[SevenNet-l3i5 (machine-learned potential)] SrCu2O3 (Cmmm), at 10 GPa: volume = 12.2 Å³/atom
[TM] PtRhSi (F-43m): volume = 14.7 Å³/atom
[MACE-MPA-0 (machine-learned potential)] FePd2Pt (Fmmm): volume = 14.8 Å³/atom
[PBEsol] Sn3C (R-3m): volume = 20.6 Å³/atom
[HSE06+D3(BJ)] TiTe2 (P63mc), +4.5% biaxial strain in the (0001) plane: volume = 26.6 Å³/atom; vs measured: unstrained TiTe2 (P-3m1): volume 26.76 Å³/atom (diffraction)
[rVV10] PbSiC3 (R-3m): volume = 15.9 Å³/atom
[r2SCAN] AlNb2Ru3 (P4/mmm): volume = 15.0 Å³/atom
[rVV10] ZrClBr2 (Ama2): volume = 29.3 Å³/atom
[rev-vdW-DF2] Hf2InAl (I-4m2): volume = 20.6 Å³/atom
[PET-MAD-S 1.6 (machine-learned potential)] CaCuSi3 (I4mm): volume = 16.8 Å³/atom
[PBEsol] TaW4 (R-3m), +2% biaxial strain in the (11-20) plane: volume = 16.4 Å³/atom
[PET-MAD-S 1.6 (machine-learned potential)] Ti2As (P-62m): volume = 16.0 Å³/atom
[r2SCAN] TiNb2 (Cmcm): volume = 17.7 Å³/atom
[r2SCAN+D3(BJ)-ATM] V2W3 (R-3m): volume = 14.7 Å³/atom
[r2SCAN] SrPbN2 (I-42d): volume = 18.4 Å³/atom
[HSE06] MgHgGe2As4 (I-4), +1.2% uniaxial strain along [001]: volume = 25.1 Å³/atom
[HSE06] Ca2NiIn (P4/mmm): volume = 24.3 Å³/atom
[HSE06] SrCaCdAsSb (Cmc21): volume = 29.7 Å³/atom
[optB88-vdW] SrIr3B2 (P6/mmm): volume = 14.0 Å³/atom
[PET-MAD-S 1.6+D3(BJ) (machine-learned potential)] InAlSSe (Pm): volume = 25.5 Å³/atom
[r2SCAN+D3(BJ)-ATM] Hf2ZrTe4SSe (Cm): volume = 29.1 Å³/atom
[PBEsol] In4NAs3 (P3m1), at 3 GPa: volume = 23.7 Å³/atom
[r2SCAN] Sn4S6SeTe (R3m): volume = 25.5 Å³/atom
[HSE06] Sc3ZnS (Pm-3m): volume = 21.7 Å³/atom
[r2SCAN] BaPt5 (P6/mmm): volume = 19.4 Å³/atom
[r2SCAN] Sr3HgF8 (Pm-3m): volume = 15.8 Å³/atom
[PET-OMat-S (machine-learned potential)] NbV2Si6 (C222): volume = 13.5 Å³/atom
[HSE06] trirutile-type MgBi2O6, +0.5% biaxial strain in the (001) plane: volume = 12.6 Å³/atom
[optB88-vdW] LaAgIn2 (R3m): volume = 25.5 Å³/atom
[r2SCAN] ZnGa2SiAs4 (I-42m), -1% biaxial strain in the (100) plane: volume = 21.8 Å³/atom
[N12] CdY2Ag (Fm-3m): volume = 24.4 Å³/atom
[OFR2] ZrTi2O (Cmmm): volume = 14.6 Å³/atom